Simulation summary

Task: estimate the DFT-r2SCAN result for tetragonal ErNbO4 (erbium niobate) [No. 119].
Answer: theoretical energy gap 0.00 eV

Task: estimate the DFT-r2SCAN result for monoclinic ordered Ga0.5Al0.5P0.375As0.625 [No. 6] ([010] axis strained uniaxially by +1.6%).
Answer: theoretical energy gap 1.33 eV

Task: estimate the PW91 result for monoclinic hafnium oxide (ε_biax = +1.5% in the (001) plane, all other strains zero).
Answer: theoretical energy gap 3.92 eV
Experimentally, unstrained HfO2 (monoclinic, P21/c) has a band gap of 6.0 eV (approximate).

Task: estimate the HSE06@PBE result for wurtzite beryllium selenide (ε_biax = +3% in the (0001) plane, all other strains zero).
Answer: theoretical energy gap 4.19 eV
Experiment gives unstrained BeSe (adamantine, F-43m) a band gap of 4.3 eV (300 K).

Q: What does HSE06@PBE give for a nanosheet of Pt3Se4S2?
A: The theoretical energy gap is 2.10 eV.

Q: What does HSE06@PBE give for paraelectric cesium dihydrogen phosphate (ε_biax = -1.5% in the (001) plane)?
A: The theoretical energy gap is 6.96 eV.

Task: estimate the PBE0@PBE result for orthorhombic ordered Cd0.25Zn0.75S0.5Te0.5 [No. 35] ([001] axis strained uniaxially by +1.5%).
Answer: theoretical energy gap 2.17 eV

Task: estimate the PW91 result for rhombohedral ordered InP0.5As0.5 [No. 160] (ε_biax = -1.2% in the (0001) plane).
Answer: theoretical energy gap 0.00 eV

Q: What does DFT-PBEsol give for tetragonal ordered Sc0.5Al0.5N [No. 141] (ε_biax = -0.8% in the (001) plane)?
A: The theoretical energy gap is 0.83 eV.

Q: What does PW91 give for monoclinic TaAs2 (tantalum diarsenide) [No. 12]?
A: The theoretical energy gap is 0.00 eV.

Q: What does DFT-PBEsol give for tetragonal ordered Hf0.5Zr0.25Ti0.25O2 [No. 121]?
A: The theoretical energy gap is 3.35 eV.

Task: estimate the DFT-PBE result for tetragonal ZrMoNiSi2 [No. 119].
Answer: theoretical energy gap 0.00 eV

Q: What does DFT-r2SCAN give for a sheet of GeTe (+2% biaxial strain in its plane)?
A: The theoretical energy gap is 1.14 eV.

Task: estimate the DFT (LDA) result for rhombohedral ScSb3Se4Te2 [No. 160] (uniaxial ε_[0001] = +2%, ε⊥ = 0).
Answer: theoretical energy gap 0.28 eV

Task: estimate the DFT-r2SCAN result for monoclinic CdSnGe2O7 [No. 5] (ε_biax = -2.4% in the (001) plane).
Answer: theoretical energy gap 2.65 eV

Task: estimate the WC result for cubic FeCoNi2 [No. 216].
Answer: theoretical energy gap 0.00 eV

Task: estimate the HSE06@PBE result for CsAu3O2 [P-3m1] (-1.5% biaxial strain in the (10-10) plane).
Answer: theoretical energy gap 2.79 eV

Q: What does DFT-PBE give for Ga2CGe [P63/mmc]?
A: The theoretical energy gap is 0.00 eV.

Q: What does DFT-PBEsol give for rhombohedral TaVCSi [No. 160] (10 GPa)?
A: The theoretical energy gap is 0.00 eV.

Q: What does DFT-r2SCAN give for monoclinic ordered InP0.6As0.4 [No. 8] ([001] axis strained uniaxially by -0.5%)?
A: The theoretical energy gap is 0.63 eV.
Measurements on InP0.6As0.4 (alloy, F-43m) find a band gap of 0.93 eV (film, 4 K, photoluminescence).

Task: estimate the DFT-HSE06 result for a nanosheet of ordered InSe0.5S0.5.
Answer: theoretical energy gap 2.72 eV

Q: What does PBE+rVV10L give for rhombohedral In2NSe [No. 166] (lattice parameters set to In2NTe values)?
A: The theoretical energy gap is 0.00 eV.

Task: estimate the HSE06@PBE result for alpha-silicon nitride [No. 159].
Answer: theoretical energy gap 6.10 eV
When it is measured, the optical gap is 5.6 eV (powder, diffuse reflectance edge).

Q: What does DFT-PBE give for tetragonal ordered HfGe0.5Si0.5O4 [No. 82] (ε_biax = +1.6% in the (001) plane)?
A: The theoretical energy gap is 4.45 eV.